First-principles data

compound	symmetry	observed	method	remark	formation energy per atom [eV per atom]
CGe<sub>4</sub>Si	P3m1, no. 156	-	LDA	doubtful: it includes the strain energy of another functional's geometry	0.4
SnVTa	Imma, no. 74	-	MACE-MPA-0 (machine-learned potential)	-	0.1
GaTaAs	P4/nmm, no. 129	-	HSE06	doubtful: it includes the strain energy of another functional's geometry	-0.4
KGaH2	Cmcm	-	LDA	-	-0.3
Sn<sub>4</sub>NiPd<sub>2</sub>	R-3m, no. 166	-	rMS-RPBEl	doubtful: it includes the strain energy of another functional's geometry	-0.4
NbTiSi<sub>2</sub>As<sub>2</sub>	P4mm, no. 99	-	r2SCAN	-	-0.7
KYSeTe	R3m	-	r2SCAN	-	-1.9
AuPtRuV	Pmmm, no. 47	-	PET-OMat-S (machine-learned potential)	-	-0.1
MoTiC	Pmn2<sub>1</sub>, no. 31	-	HSE06	doubtful: it includes the strain energy of another functional's geometry	-0.6
AlMoTi<sub>4</sub>	P4/mmm, no. 123	-	r²SCAN+rVV10	-	-0.2
Ti2PdNi3Al2	P-4m2	-	PET-OMat-S (machine-learned potential)	-	-0.6
Al5N2PAs2	R3m	-	PBEsol	-	-0.5
TaNb3P4O4	Cm	-	r2SCAN	-	-1.3
Cu<sub>2</sub>LaBaGe<sub>2</sub>	P4mm, no. 99	-	PBEsol	-	-0.5
Sc6CoO12	R-3	-	PBEsol	-	-2.9
MgCs<sub>2</sub>BrClI<sub>2</sub>	Immm, no. 71	-	r2SCAN	-	-1.9
Pb2CdSSe2	P-3m1	-	TM	-	-0.6
titanite-type CaGe2O5	C2/c	-	MS1	-	-2.2
Mg<sub>2</sub>SrTeO<sub>6</sub>	R-3, no. 148	-	PBEsol	-	-2.2
Ni<sub>2</sub>PtGe<sub>4</sub>	R-3m, no. 166	-	r2SCAN	-	-0.3
TaRbN<sub>2</sub>	R-3m, no. 166	-	PBEsol	-	-0.9
Zr<sub>3</sub>Te<sub>2</sub>	I4/mmm, no. 139	-	optPBE-vdW	-	-0.7
Mo<sub>3</sub>C<sub>2</sub>	C2/m, no. 12	Mo3C2 (phase not stated): formation enthalpy = -64 kJ/mol	optB86b-vdW	doubtful: it includes the strain energy of another functional's geometry	-0.1
Ga<sub>2</sub>ZnBaGe	I-4m2, no. 119	-	r²SCAN+rVV10	-	-0.4
OsNbP	F-43m, no. 216	-	GAM	-	0.0
SrAuO2	P4/mmm	-	optPBE-vdW	-	-1.6
KHF<sub>2</sub> (potassium hydrogen fluoride)	R-3m, no. 166	KHF2 (I4/mcm): formation enthalpy = -927.8 kJ/mol (298.15 K, evaluated thermochemical table)	vdW-DF2	-	-2.5
Al<sub>2</sub>Ga<sub>4</sub>AsSb<sub>5</sub>	P3m1, no. 156	-	vdW-DF-cx	-	-0.2
In<sub>2</sub>TlKCl<sub>4</sub>	P2/m, no. 10	-	PBEsol	-	-1.1
Al<sub>4</sub>CuAg	R-3m, no. 166	-	PET-MAD-S 1.6 (machine-learned potential)	-	-0.1
Au<sub>5</sub>Sc	F-43m, no. 216	-	vdW-DF3-opt2	-	-0.3
Ag<sub>7</sub>Ir	Fm-3m, no. 225	-	rMS-RPBEl	-	0.2